First-principles data

Task: estimate the r2SCAN result for MnPd₇ (space group Fm-3m, No. 225).
Answer: rate of change of the top mode's frequency with pressure 3.3 cm-1/GPa, Grüneisen constant of the highest-frequency vibration 2.50, min. Grüneisen γ (modes ≥ 50 cm-1) 1.7 and modulus of volume elasticity 174 GPa

Task: estimate the r2SCAN+rVV10 result for rhombohedral Bi2Te3 (space group R-3m).
Answer: rate of change of the top mode's frequency with pressure 2.2 cm-1/GPa, Grüneisen constant of the highest-frequency vibration 0.40, min. Grüneisen γ (modes ≥ 50 cm-1) 0.2 and modulus of volume elasticity 27 GPa
Experimentally, it has a bulk modulus of 37.4 GPa (at room temperature).

Q: What does r2SCAN give for LaY₇O₁₂ (space group C2/c, No. 15)?
A: The rate of change of the top mode's frequency with pressure is 5.5 cm-1/GPa, the Grüneisen constant of the highest-frequency vibration is 1.35, the min. Grüneisen γ (modes ≥ 50 cm-1) is -2.4 and the modulus of volume elasticity is 146 GPa.

Task: estimate the r2SCAN result for Sr₇Sn(BO₃)₆ (space group R-3, No. 148).
Answer: rate of change of the top mode's frequency with pressure 2.6 cm-1/GPa, Grüneisen constant of the highest-frequency vibration 0.13 and modulus of volume elasticity 67 GPa

Q: What does r2SCAN give for BaSn (space group Cmcm, No. 63)?
A: The rate of change of the top mode's frequency with pressure is 6.2 cm-1/GPa, the Grüneisen constant of the highest-frequency vibration is 1.30, the min. Grüneisen γ (modes ≥ 50 cm-1) is 0.7 and the modulus of volume elasticity is 30 GPa.

Task: estimate the r2SCAN+U result for rhombohedral BiFeO₃ (space group R3c, No. 161).
Answer: rate of change of the top mode's frequency with pressure 5.4 cm-1/GPa, Grüneisen constant of the highest-frequency vibration 0.89, min. Grüneisen γ (modes ≥ 50 cm-1) -0.73 and modulus of volume elasticity 107 GPa
Experimentally, it has a bulk modulus of 100 GPa (powder, synchrotron XRD in a diamond anvil cell at room temperature).

Task: estimate the r2SCAN result for Ba₂TaO₄ (space group I4/mmm, No. 139).
Answer: rate of change of the top mode's frequency with pressure 9.3 cm-1/GPa, Grüneisen constant of the highest-frequency vibration 2.14, min. Grüneisen γ (modes ≥ 50 cm-1) 0.49 and modulus of volume elasticity 124 GPa

Q: What does r2SCAN+U give for perovskite Mn₂FeSbO₆?
A: The rate of change of the top mode's frequency with pressure is 4.8 cm-1/GPa, the Grüneisen constant of the highest-frequency vibration is 1.27, the min. Grüneisen γ (modes ≥ 50 cm-1) is 0.34 and the modulus of volume elasticity is 186 GPa.